Calculated properties

We ran DFT (PBEsol) on Ga3Mn2 in P-3m1 ((0001) biaxial strain, ε = -1.2%) and found that its lattice constant a is 4.043 Å, its lattice constant c is 4.947 Å, its crystal density is 7.566 g cm⁻³, its mean nearest-neighbor separation is 2.421 Å, its distance from gallium to the closest atom in its first coordination shell is 2.403 Å and its maximum first-shell Ga–neighbour separation r_max is 2.995 Å.
When L12 Mn3Ge in Pm-3m ((111) biaxial strain, ε = +1.6%) is calculated with DFT (r2SCAN), the lattice constant a is 3.817 Å, the crystal density is 7.093 g cm⁻³, the mean nearest-neighbor separation is 2.679 Å, the distance from germanium to the closest atom in its first coordination shell is 2.679 Å, the maximum first-shell Ge–neighbour separation r_max is 2.719 Å and the relative change in the (111) interplanar spacing is -0.666 %. As measured, unstrained Mn3Ge (Pm-3m) has a = 3.802 Å (powder, X-ray Rietveld refinement).
When AuCd-type IrMo is calculated with DFT (r2SCAN), the lattice constant a is 4.433 Å, the lattice parameter b is 2.763 Å, the lattice constant c is 4.831 Å, the crystal density is 16.17 g cm⁻³, the mean nearest-neighbor separation is 2.716 Å and the minimum distance from Ir to any other atom is 2.716 Å. In experiments on it, a = 4.429, b = 2.752, c = 4.804 Å (diffraction, on the paper's own axes).
When PdCo4Sc5 in P4/mmm is calculated with DFT (r2SCAN), the lattice constant a is 3.093 Å, the lattice constant c is 16.23 Å, the crystal density is 6.063 g cm⁻³, the mean nearest-neighbor separation is 2.701 Å, the distance from palladium to the closest atom in its first coordination shell is 2.857 Å and the maximum first-shell Pd–neighbour separation r_max is 3.384 Å.
When C2H8N6NiS2 in P2_1/c (pressurized to 2 GPa) is calculated with r²SCAN+rVV10, the lattice constant a is 9.160 Å, the lattice parameter b is 6.629 Å, the lattice constant c is 5.683 Å, the crystal density is 2.322 g cm⁻³, the mean nearest-neighbor separation is 1.205 Å and the distance from sulfur to the closest atom in its first coordination shell is 1.760 Å. Experimentally, C2H8N6NiS2 (P21/c) has a = 9.381, c = 6.057 Å (293 K, X-ray diffraction, on the paper's own axes).
When SnHfSr2Se6 in P4mm is calculated with DFT (r2SCAN), the lattice constant a is 5.207 Å, the lattice constant c is 10.81 Å, the crystal density is 5.362 g cm⁻³ and the mean nearest-neighbor separation is 2.729 Å.
When LaFCl2 in R3m (+1.5% axial strain in the [1-100] direction) is calculated with HSE06+D3, the lattice constant a is 4.200 Å, the crystal density is 3.846 g cm⁻³, the mean nearest-neighbor separation is 2.686 Å, the distance from chlorine to the closest atom in its first coordination shell is 2.970 Å and the maximum first-shell Cl–neighbour separation r_max is 3.024 Å.
When MnAu6Ag2 in C2/m (-2.4% biaxial strain in the (100) plane) is calculated with DFT (r2SCAN), the lattice constant a is 9.493 Å, the lattice parameter b is 3.953 Å, the lattice constant c is 8.545 Å, the crystal density is 15.77 g cm⁻³, the mean nearest-neighbor separation is 2.829 Å and the distance from silver to the closest atom in its first coordination shell is 2.851 Å.
When In3ScS6 in R-3 is calculated with DFT (r2SCAN), the lattice constant a is 6.571 Å, the lattice constant c is 35.33 Å, the crystal density is 4.388 g cm⁻³, the mean nearest-neighbor separation is 2.564 Å, the distance from scandium to the closest atom in its first coordination shell is 2.569 Å and the maximum first-shell Sc–neighbour separation r_max is 2.616 Å.
When Pb2SrTe3 in P-3m1 is calculated with hybrid DFT (HSE06), the lattice constant a is 4.653 Å, the lattice constant c is 11.43 Å, the crystal density is 6.857 g cm⁻³ and the mean nearest-neighbor separation is 3.283 Å.
We ran hybrid DFT (HSE06) on SiGe in P-3m1 and found that its lattice constant a is 3.915 Å, its lattice constant c is 12.84 Å, its crystal density is 3.924 g cm⁻³ and its mean nearest-neighbor separation is 2.384 Å.
We ran DFT (r2SCAN) on Al4NP2Sb in Pm (Pm-ordered, unlike-pair fraction 46%) and found that its lattice constant a is 6.573 Å, its lattice parameter b is 3.720 Å, its lattice constant c is 6.679 Å, its crystal density is 3.297 g cm⁻³ and its mean nearest-neighbor separation is 2.178 Å.
When HfZrPt12In2 in I4/mmm (+1.5% biaxial strain in the (110) plane) is calculated with DFT (r2SCAN), the lattice constant a is 5.680 Å, the lattice constant c is 16.24 Å, the crystal density is 18.02 g cm⁻³, the mean nearest-neighbor separation is 2.810 Å, the distance from indium to the closest atom in its first coordination shell is 2.840 Å and the maximum first-shell In–neighbour separation r_max is 2.913 Å.
When C6H6AlIO2 in P-1 (pressurized to 1 GPa) is calculated with HSE06+D3, the lattice constant a is 5.170 Å, the lattice parameter b is 7.633 Å, the lattice constant c is 9.752 Å, the crystal density is 2.381 g cm⁻³, the mean nearest-neighbor separation is 1.200 Å and the distance from aluminum to the closest atom in its first coordination shell is 1.705 Å.
When gamma-magnesium hydride (+1.6% axial strain in the [010] direction) is calculated with hybrid DFT (HSE06), the lattice constant a is 4.445 Å, the lattice parameter b is 5.483 Å, the lattice constant c is 4.887 Å, the crystal density is 1.468 g cm⁻³, the mean nearest-neighbor separation is 1.911 Å and the distance from hydrogen to the closest atom in its first coordination shell is 1.911 Å. Experimentally, MgH2 (Pbcn) has a = 4.521, b = 5.438, c = 4.934 Å (295 K, powder diffraction, on the paper's own axes). Experimentally, unstrained MgH2 (P42/mnm) has a density of 1.45 g/cm³.
We ran DFT (r2SCAN) on Ba6Se4S in C2/m and found that its lattice constant a is 8.099 Å, its lattice parameter b is 13.97 Å, its lattice constant c is 8.098 Å, its crystal density is 4.512 g cm⁻³, its mean nearest-neighbor separation is 3.261 Å and its angle between the a and c axes of the conventional cell is 109.7 degrees.